{"compound": "monoclinic lanthanum disulfide", "space_group": "C2/m", "method": "r²SCAN", "volume [Å^3/atom]": 26.1, "experiment": "LaS2 (Pnma): volume 22.93 Å³/atom (diffraction)"}
{"compound": "hexagonal KPZn", "space_group": "P6_3/mmc", "system": "keeping the RbZnP lattice", "method": "r²SCAN", "remark": "without LO-TO splitting", "highest-frequency Γ mode without LO–TO splitting [cm⁻¹]": 312}